First-principles data

With r2SCANh, we obtain for Bi2 O6 Sr1 (P-31m) a computed band gap of 2.67 eV. Measurements on Bi2 O6 Sr1 (P-31m) find an optical gap of 2.0 eV (diffuse reflectance).
With LC-ωPBE, we obtain for hexagonal ZnS (on the r2SCAN structure) a computed band gap of 8.35 eV. When it is measured, the band gap is 3.91 eV (2H, 2 K, gap at Gamma).
With PBE+D3, we obtain for calcium ferrite-type SrIn2O4 a lattice parameter a of 9.876 angstrom, a b-axis length of 3.296 angstrom and a unit-cell parameter c of 11.575 angstrom. When it is measured, a = 9.809, b = 3.265, c = 11.449 Å (diffraction, on the paper's own axes).
With DFT (LDA), we obtain for Na1 O4 V2 (C2/c) a formation energy from the elements of -2.56 eV per atom.
With BEEF-vdW, we obtain for H3 Li1 O6 Se2 (Pc) a computed minimum direct band gap of 4.33 eV. Measurements on it find an optical gap of 4.9 eV (single crystal, 298 K, approximate value, optical absorption edge).
Calculations on Cl5 K1 Pb2 (P21/c) with optB86b-vdW (remark: it relaxed far from the starting structure) yield a lattice parameter a of 8.827 angstrom, a b-axis length of 7.892 angstrom, a unit-cell parameter c of 12.455 angstrom and a beta of 90.03 deg.
Calculations on argyrodite-type Ag7AsS6 with DFT (r2SCAN) yield a lattice parameter a of 10.515 angstrom. In experiments on it, a = 10.475 Å (diffraction).
Calculations on fcc Al with BLYP yield a C33 of 74.9 GPa, a C44 of 10.3 GPa and a C66 of 10.3 GPa. In the lab, it shows a C44 of 28.5 GPa (single crystal, 293 K, ultrasonic).
Calculations on Bi1 La1 Pd1 (F-43m) with vdW-DF-cx yield a C33 of 140 GPa, a C44 of 30.2 GPa and a C66 of 30.2 GPa.
Calculations on Ba4 Cl2 Ge3 S9 (P63) (on the r2SCAN+rVV10 structure) with DD-RSH-CAM with spin-orbit coupling yield a computed minimum direct band gap of 4.76 eV. Measurements on Ba4 Cl2 Ge3 S9 (P63) find a band gap of 2.91 eV (hexagonal).
With DD-r2SCANH with spin-orbit coupling, we obtain for Cs2 In2 O16 Te6 (P-1) (on the r2SCAN structure) a computed minimum direct band gap of 5.66 eV.
With rVV10, we obtain for rock-salt SrTe (Fm-3m) a formation energy from the elements of -1.76 eV per atom.
With vdW-DF-cx, we obtain for Cs2TlAgBr6 (Fm-3m) a mean atomic volume of 33.8 Å^3/atom.
With RPBE, we obtain for filled skutterudite CeRu4Sb12 a lattice parameter a of 9.439 angstrom. In experiments on it, a = 9.272 Å.
Calculations on Ga3 Ge2 Nd3 O10 S3 (P-62c) with SCAN yield a lattice parameter a of 10.049 angstrom and a unit-cell parameter c of 7.343 angstrom. When it is measured, a = 10.016, c = 7.337 Å (hexagonal, single crystal).
Calculations on B1 Ni2 (I4/mcm) with r2SCAN0 yield a formation energy from the elements of -0.10 eV per atom. When it is measured, the formation enthalpy is -63.8 kJ/mol (tetragonal, 298 K).